DFT (r2SCAN) run on Mo3Ir5 (Amm2) finished: unscreened free-carrier plasma energy ħω_p = 4.31 eV, lowest of the three principal unscreened plasma energies = 4.07 eV, αs (opaque sample) = 36 %, visible light transmittance of a 10 nm film = 10 %, spectral width of the hyperbolic regime = 0.00 eV, average interband ε₂ between 800 and 2500 nm = 58
DFT (r2SCAN) run on Pd5AgZn4 (P4/mmm) finished: unscreened free-carrier plasma energy ħω_p = 6.82 eV, lowest of the three principal unscreened plasma energies = 6.26 eV, quasi-static Q_LSPR (−ε1/ε2) at 633 nm = 0.60, αs (opaque sample) = 32 %, visible light transmittance of a 10 nm film = 34 %, spectral width of the hyperbolic regime = 0.00 eV
DFT (r2SCAN) run on SrSc4Al5 (P4/mmm) finished: unscreened free-carrier plasma energy ħω_p = 3.12 eV, lowest of the three principal unscreened plasma energies = 1.09 eV, lowest plasmon energy = 13.53 eV, quasi-static Q_LSPR (−ε1/ε2) at 633 nm = 0.02, αs (opaque sample) = 43 %, visible light transmittance of a 10 nm film = 19 %
DFT (r2SCAN) run on ZrPd4Zn5 (P4/mmm) finished: unscreened free-carrier plasma energy ħω_p = 5.14 eV, lowest of the three principal unscreened plasma energies = 3.71 eV, lowest plasmon energy = 12.59 eV, quasi-static Q_LSPR (−ε1/ε2) at 633 nm = 0.84, αs (opaque sample) = 32 %, visible light transmittance of a 10 nm film = 40 %
DFT (r2SCAN) run on Ca4Ir (I41/amd) finished: unscreened free-carrier plasma energy ħω_p = 2.78 eV, lowest of the three principal unscreened plasma energies = 2.56 eV, lowest plasmon energy = 4.20 eV, width of the transparent window on the high-energy side of the plasmon = 0.00 eV, quasi-static Q_LSPR (−ε1/ε2) at 633 nm = 0.74, αs (opaque sample) = 40 %
DFT (r2SCAN) run on Pd3Au4Bi (I4/mmm) finished: unscreened free-carrier plasma energy ħω_p = 4.80 eV, lowest of the three principal unscreened plasma energies = 4.50 eV, quasi-static Q_LSPR (−ε1/ε2) at 633 nm = 0.46, αs (opaque sample) = 34 %, visible light transmittance of a 10 nm film = 23 %, spectral width of the hyperbolic regime = 0.00 eV
r²SCAN+rVV10 run on Sr4Sb3 (I-43d) finished: unscreened free-carrier plasma energy ħω_p = 1.69 eV, lowest plasmon energy = 12.29 eV, αs (opaque sample) = 70 %, visible light transmittance of a 10 nm film = 62 %, average interband ε₂ between 800 and 2500 nm = 7.2
DFT (r2SCAN) run on CaAu3Bi (Cmcm) finished: unscreened free-carrier plasma energy ħω_p = 4.72 eV, lowest of the three principal unscreened plasma energies = 4.10 eV, lowest plasmon energy = 10.78 eV, quasi-static Q_LSPR (−ε1/ε2) at 633 nm = 0.46, αs (opaque sample) = 33 %, visible light transmittance of a 10 nm film = 29 %
DFT (r2SCAN) run on ScPt3 (P6_3/mmc) finished: unscreened free-carrier plasma energy ħω_p = 4.06 eV, lowest of the three principal unscreened plasma energies = 3.80 eV, lowest plasmon energy = 11.95 eV, αs (opaque sample) = 42 %, visible light transmittance of a 10 nm film = 15 %, spectral width of the hyperbolic regime = 0.00 eV
DFT (r2SCAN) run on C36 NbZn2 finished: unscreened free-carrier plasma energy ħω_p = 2.50 eV, lowest plasmon energy = 15.90 eV, quasi-static Q_LSPR (−ε1/ε2) at 633 nm = 0.04, αs (opaque sample) = 41 %, visible light transmittance of a 10 nm film = 23 %, spectral width of the hyperbolic regime = 0.00 eV
r²SCAN+rVV10 run on YScSb (I4/mmm) finished: unscreened free-carrier plasma energy ħω_p = 2.87 eV, lowest of the three principal unscreened plasma energies = 2.21 eV, lowest plasmon energy = 14.79 eV, αs (opaque sample) = 58 %, visible light transmittance of a 10 nm film = 46 %, spectral width of the hyperbolic regime = 0.00 eV
r²SCAN+rVV10 run on La6As2P3S (C2/m) finished: unscreened free-carrier plasma energy ħω_p = 2.88 eV, lowest of the three principal unscreened plasma energies = 2.79 eV, lowest plasmon energy = 0.87 eV, width of the transparent window on the high-energy side of the plasmon = 0.33 eV, αs (opaque sample) = 68 %, visible light transmittance of a 10 nm film = 50 %
DFT (r2SCAN) run on Rb3Pb4F12 (Im-3) finished: unscreened free-carrier plasma energy ħω_p = 1.92 eV, lowest plasmon energy = 1.18 eV, onset of interband transitions = 4.97 eV, width of the transparent window on the high-energy side of the plasmon = 3.78 eV, αs (opaque sample) = 82 %, visible light transmittance of a 10 nm film = 99 %
DFT (r2SCAN) run on V4CP2N (P-3m1) finished: unscreened free-carrier plasma energy ħω_p = 4.18 eV, lowest plasmon energy = 21.85 eV, αs (opaque sample) = 41 %, visible light transmittance of a 10 nm film = 21 %, spectral width of the hyperbolic regime = 0.00 eV, average interband ε₂ between 800 and 2500 nm = 43
DFT (r2SCAN) run on NaBaRh4P4 (Cmmm) finished: unscreened free-carrier plasma energy ħω_p = 3.35 eV, lowest of the three principal unscreened plasma energies = 2.93 eV, lowest plasmon energy = 14.22 eV, αs (opaque sample) = 54 %, visible light transmittance of a 10 nm film = 39 %, spectral width of the hyperbolic regime = 0.00 eV
DFT (r2SCAN) run on Sr2Au6Sn3 (P-62m) finished: unscreened free-carrier plasma energy ħω_p = 3.69 eV, lowest of the three principal unscreened plasma energies = 3.12 eV, lowest plasmon energy = 11.09 eV, quasi-static Q_LSPR (−ε1/ε2) at 633 nm = 0.39, αs (opaque sample) = 38 %, visible light transmittance of a 10 nm film = 34 %
DFT (r2SCAN) run on HfTaIr2 (P4/mmm) finished: unscreened free-carrier plasma energy ħω_p = 6.20 eV, lowest of the three principal unscreened plasma energies = 5.63 eV, lowest plasmon energy = 14.62 eV, αs (opaque sample) = 42 %, visible light transmittance of a 10 nm film = 22 %, spectral width of the hyperbolic regime = 0.00 eV
DFT (r2SCAN) run on TaVCo2 (P4/mmm) finished: unscreened free-carrier plasma energy ħω_p = 3.58 eV, lowest plasmon energy = 17.20 eV, αs (opaque sample) = 46 %, visible light transmittance of a 10 nm film = 18 %, spectral width of the hyperbolic regime = 0.00 eV, average interband ε₂ between 800 and 2500 nm = 26
DFT (r2SCAN) run on TiOsSi (Ima2) finished: unscreened free-carrier plasma energy ħω_p = 1.98 eV, lowest of the three principal unscreened plasma energies = 1.34 eV, lowest plasmon energy = 22.85 eV, αs (opaque sample) = 46 %, visible light transmittance of a 10 nm film = 15 %, spectral width of the hyperbolic regime = 0.00 eV
r²SCAN+rVV10 run on Zr2SiAsTe2 (P-4m2) finished: unscreened free-carrier plasma energy ħω_p = 3.84 eV, lowest of the three principal unscreened plasma energies = 1.18 eV, lowest plasmon energy = 17.79 eV, αs (opaque sample) = 57 %, visible light transmittance of a 10 nm film = 30 %, spectral width of the hyperbolic regime = 0.65 eV
DFT (r2SCAN) run on TiRh (Cmcm) finished: unscreened free-carrier plasma energy ħω_p = 2.50 eV, lowest of the three principal unscreened plasma energies = 1.27 eV, lowest plasmon energy = 11.15 eV, αs (opaque sample) = 43 %, visible light transmittance of a 10 nm film = 21 %, spectral width of the hyperbolic regime = 0.00 eV
DFT (r2SCAN) run on Nb2Cu3Zn (P6_3/mmc) finished: unscreened free-carrier plasma energy ħω_p = 3.39 eV, lowest of the three principal unscreened plasma energies = 3.13 eV, lowest plasmon energy = 16.54 eV, quasi-static Q_LSPR (−ε1/ε2) at 633 nm = 0.16, αs (opaque sample) = 38 %, visible light transmittance of a 10 nm film = 17 %
DFT (r2SCAN) run on Pt8Cu3B2 (C2/m) finished: unscreened free-carrier plasma energy ħω_p = 4.89 eV, lowest of the three principal unscreened plasma energies = 4.18 eV, lowest plasmon energy = 22.94 eV, quasi-static Q_LSPR (−ε1/ε2) at 633 nm = 0.21, αs (opaque sample) = 36 %, visible light transmittance of a 10 nm film = 22 %
DFT (r2SCAN) run on Nb3V3Ir2 (Pmm2) finished: unscreened free-carrier plasma energy ħω_p = 3.92 eV, lowest of the three principal unscreened plasma energies = 3.77 eV, lowest plasmon energy = 16.36 eV, quasi-static Q_LSPR (−ε1/ε2) at 633 nm = 0.14, αs (opaque sample) = 34 %, visible light transmittance of a 10 nm film = 11 %
DFT (r2SCAN) run on Sc6P2OS3 (C2/m) finished: unscreened free-carrier plasma energy ħω_p = 3.03 eV, lowest of the three principal unscreened plasma energies = 2.49 eV, lowest plasmon energy = 18.43 eV, quasi-static Q_LSPR (−ε1/ε2) at 633 nm = 0.11, αs (opaque sample) = 50 %, visible light transmittance of a 10 nm film = 69 %
DFT (r2SCAN) run on Rh2AuAl3 (P4/mmm) finished: unscreened free-carrier plasma energy ħω_p = 5.67 eV, lowest of the three principal unscreened plasma energies = 5.52 eV, lowest plasmon energy = 19.08 eV, quasi-static Q_LSPR (−ε1/ε2) at 633 nm = 0.86, αs (opaque sample) = 36 %, visible light transmittance of a 10 nm film = 39 %
DFT (r2SCAN) run on TiRh6In5 (Cmmm) finished: unscreened free-carrier plasma energy ħω_p = 3.61 eV, lowest of the three principal unscreened plasma energies = 2.76 eV, lowest plasmon energy = 12.21 eV, αs (opaque sample) = 45 %, visible light transmittance of a 10 nm film = 19 %, spectral width of the hyperbolic regime = 0.00 eV
DFT (r2SCAN) run on TiPt6Zn5 (C2/m) finished: unscreened free-carrier plasma energy ħω_p = 4.28 eV, lowest of the three principal unscreened plasma energies = 3.43 eV, αs (opaque sample) = 40 %, visible light transmittance of a 10 nm film = 18 %, spectral width of the hyperbolic regime = 0.00 eV, average interband ε₂ between 800 and 2500 nm = 40
DFT (r2SCAN) run on In (Im-3m) finished: unscreened free-carrier plasma energy ħω_p = 10.74 eV, lowest plasmon energy = 10.95 eV, quasi-static Q_LSPR (−ε1/ε2) at 633 nm = 3.6, αs (opaque sample) = 9 %, visible light transmittance of a 10 nm film = 15 %, average interband ε₂ between 800 and 2500 nm = 41; vs expt.: In (I4/mmm): plasma energy = 10.9 eV (unrestricted Drude plus two-Lorentz fit)
DFT (r2SCAN) run on Nb2BS MAX phase finished: unscreened free-carrier plasma energy ħω_p = 4.95 eV, lowest of the three principal unscreened plasma energies = 4.22 eV, lowest plasmon energy = 22.43 eV, αs (opaque sample) = 44 %, visible light transmittance of a 10 nm film = 33 %, spectral width of the hyperbolic regime = 0.00 eV
DFT (r2SCAN) run on La3Ni2Cu3 (Cmcm) finished: unscreened free-carrier plasma energy ħω_p = 2.72 eV, lowest of the three principal unscreened plasma energies = 2.18 eV, lowest plasmon energy = 11.29 eV, quasi-static Q_LSPR (−ε1/ε2) at 633 nm = 0.26, αs (opaque sample) = 39 %, visible light transmittance of a 10 nm film = 25 %
DFT (r2SCAN) run on V4W4Cr (I4/mmm) finished: unscreened free-carrier plasma energy ħω_p = 6.30 eV, lowest of the three principal unscreened plasma energies = 6.03 eV, lowest plasmon energy = 15.78 eV, quasi-static Q_LSPR (−ε1/ε2) at 633 nm = 0.01, αs (opaque sample) = 35 %, visible light transmittance of a 10 nm film = 16 %